DFT results

DFT-r2SCAN predicts that Hf1 Mn4 Nb1 (P-3m1, No. 164) has a ħω_p of 1.63 eV, a root mean square (RMS) electron velocity on the Fermi surface of 1.49 ×10⁵ m/s, a ρ$_{0}$ × λ of 31.3 ×10⁻¹⁶ Ω m², a plasma frequency along the direction where it is lowest of 1.47 eV, a largest principal plasma frequency of 1.92 eV and a ρλ product along the best axis of 23.2 ×10⁻¹⁶ Ω m².
DFT-r2SCAN predicts that Ga9 Y1 Zr2 (P4/mmm, No. 123) has a ħω_p of 5.95 eV, a root mean square (RMS) electron velocity on the Fermi surface of 8.72 ×10⁵ m/s, a ρ$_{0}$ × λ of 13.1 ×10⁻¹⁶ Ω m², a plasma frequency along the direction where it is lowest of 5.93 eV, a largest principal plasma frequency of 5.98 eV and a ρλ product along the best axis of 12.9 ×10⁻¹⁶ Ω m².
DFT-r2SCAN gives Fe3Ge (Pm-3n) a ħω_p of 4.43 eV, a root mean square (RMS) electron velocity on the Fermi surface of 5.37 ×10⁵ m/s, a ρ$_{0}$ × λ of 17.5 ×10⁻¹⁶ Ω m² and a degree of transport spin polarisation of 87 %.
DFT-r2SCAN gives Zr2CuZn3 (P63/mmc) a ħω_p of 3.69 eV, a root mean square (RMS) electron velocity on the Fermi surface of 4.35 ×10⁵ m/s, a ρ$_{0}$ × λ of 16.8 ×10⁻¹⁶ Ω m², a plasma frequency along the direction where it is lowest of 3.02 eV, a largest principal plasma frequency of 3.98 eV and a ρλ product along the best axis of 14.4 ×10⁻¹⁶ Ω m².
DFT-r2SCAN gives Fe4Ni3 (I4/mmm) a ħω_p of 6.26 eV, a root mean square (RMS) electron velocity on the Fermi surface of 4.36 ×10⁵ m/s, a ρ$_{0}$ × λ of 8.43 ×10⁻¹⁶ Ω m², a plasma frequency along the direction where it is lowest of 6.05 eV, a largest principal plasma frequency of 6.36 eV and a ρλ product along the best axis of 7.38 ×10⁻¹⁶ Ω m².
DFT-r2SCAN predicts that Pt4 Sc1 Sn3 Sr2 (P-4m2, No. 115) has a ħω_p of 3.40 eV, a root mean square (RMS) electron velocity on the Fermi surface of 4.67 ×10⁵ m/s, a ρ$_{0}$ × λ of 21.4 ×10⁻¹⁶ Ω m², a plasma frequency along the direction where it is lowest of 2.14 eV, a largest principal plasma frequency of 3.88 eV and a ρλ product along the best axis of 16.6 ×10⁻¹⁶ Ω m².
DFT-r2SCAN predicts that NiSi2 (Cmce) has a ħω_p of 4.16 eV, a root mean square (RMS) electron velocity on the Fermi surface of 5.30 ×10⁵ m/s, a ρ$_{0}$ × λ of 16.8 ×10⁻¹⁶ Ω m², a plasma frequency along the direction where it is lowest of 3.29 eV, a largest principal plasma frequency of 4.61 eV and a ρλ product along the best axis of 14.7 ×10⁻¹⁶ Ω m². Experimentally, NiSi2 (Fm-3m) has a plasma energy of 4.6 eV.
DFT-r2SCAN gives La3Rh2Sn4 (C2/m) a ħω_p of 2.51 eV, a root mean square (RMS) electron velocity on the Fermi surface of 3.26 ×10⁵ m/s, a ρ$_{0}$ × λ of 28.2 ×10⁻¹⁶ Ω m², a plasma frequency along the direction where it is lowest of 1.79 eV, a largest principal plasma frequency of 2.84 eV and a ρλ product along the best axis of 21.6 ×10⁻¹⁶ Ω m².
DFT-r2SCAN gives Au1 Cs1 Na1 (I4/mmm, No. 139) a ħω_p of 2.04 eV, a root mean square (RMS) electron velocity on the Fermi surface of 4.15 ×10⁵ m/s, a ρ$_{0}$ × λ of 54.8 ×10⁻¹⁶ Ω m², a plasma frequency along the direction where it is lowest of 1.38 eV, a largest principal plasma frequency of 2.29 eV and a ρλ product along the best axis of 45.1 ×10⁻¹⁶ Ω m².
DFT-r2SCAN predicts that Ir1 La2 P4 Rh3 (P-4m2, No. 115) has a ħω_p of 3.18 eV, a root mean square (RMS) electron velocity on the Fermi surface of 3.56 ×10⁵ m/s, a ρ$_{0}$ × λ of 20.0 ×10⁻¹⁶ Ω m², a plasma frequency along the direction where it is lowest of 1.90 eV, a largest principal plasma frequency of 3.65 eV and a ρλ product along the best axis of 15.6 ×10⁻¹⁶ Ω m².
DFT-r2SCAN gives ScNiZn4 (C2/m) a ħω_p of 4.64 eV, a root mean square (RMS) electron velocity on the Fermi surface of 5.49 ×10⁵ m/s, a ρ$_{0}$ × λ of 13.3 ×10⁻¹⁶ Ω m², a plasma frequency along the direction where it is lowest of 3.88 eV, a largest principal plasma frequency of 5.01 eV and a ρλ product along the best axis of 11.4 ×10⁻¹⁶ Ω m².
DFT-r2SCAN predicts that Ir1 Rh1 (C2/m, No. 12) has a ħω_p of 8.33 eV, a root mean square (RMS) electron velocity on the Fermi surface of 6.21 ×10⁵ m/s, a ρ$_{0}$ × λ of 4.67 ×10⁻¹⁶ Ω m², a plasma frequency along the direction where it is lowest of 6.90 eV, a largest principal plasma frequency of 9.04 eV and a ρλ product along the best axis of 3.91 ×10⁻¹⁶ Ω m².
DFT-r2SCAN predicts that Y4IrAl3 (Pmm2) has a ħω_p of 2.99 eV, a root mean square (RMS) electron velocity on the Fermi surface of 3.36 ×10⁵ m/s, a ρ$_{0}$ × λ of 19.6 ×10⁻¹⁶ Ω m², a plasma frequency along the direction where it is lowest of 1.53 eV, a largest principal plasma frequency of 3.96 eV and a ρλ product along the best axis of 11.6 ×10⁻¹⁶ Ω m².
DFT-r2SCAN gives Ni1 Sr1 Zn1 (C2/m, No. 12) a ħω_p of 4.01 eV, a root mean square (RMS) electron velocity on the Fermi surface of 4.75 ×10⁵ m/s, a ρ$_{0}$ × λ of 15.4 ×10⁻¹⁶ Ω m², a plasma frequency along the direction where it is lowest of 2.85 eV, a largest principal plasma frequency of 4.70 eV and a ρλ product along the best axis of 12.0 ×10⁻¹⁶ Ω m².
DFT-r2SCAN predicts that Au2 Ca8 Pd1 (C2/m, No. 12) has a ħω_p of 2.96 eV, a root mean square (RMS) electron velocity on the Fermi surface of 3.48 ×10⁵ m/s, a ρ$_{0}$ × λ of 21.2 ×10⁻¹⁶ Ω m², a plasma frequency along the direction where it is lowest of 2.82 eV, a largest principal plasma frequency of 3.14 eV and a ρλ product along the best axis of 19.1 ×10⁻¹⁶ Ω m².
r2SCAN+rVV10 predicts that Cu1 Te4 V2 (Fd-3m, No. 227) has a ħω_p of 2.21 eV, a root mean square (RMS) electron velocity on the Fermi surface of 3.04 ×10⁵ m/s, a ρ$_{0}$ × λ of 37.8 ×10⁻¹⁶ Ω m² and a degree of transport spin polarisation of -53 %.